| Compound | Space group | Functional | Result | measured |
|---|---|---|---|---|
| KInCl3F | P-6c2 | DFT-r2SCAN | net spin moment 0.00 μ_B/atom | - |
| KNaZn2P2 | Pmma | r²SCAN+rVV10 | net spin moment 0.00 μ_B/atom | - |
| SrHgOSe | R3m | DFT (LDA) | calculated band-gap energy 0.53 eV | - |
| Sb2S6O21 | P-1 | r²SCAN+rVV10 | V/N 13.2 A^3/atom | volume 13.51 Å³/atom (diffraction) |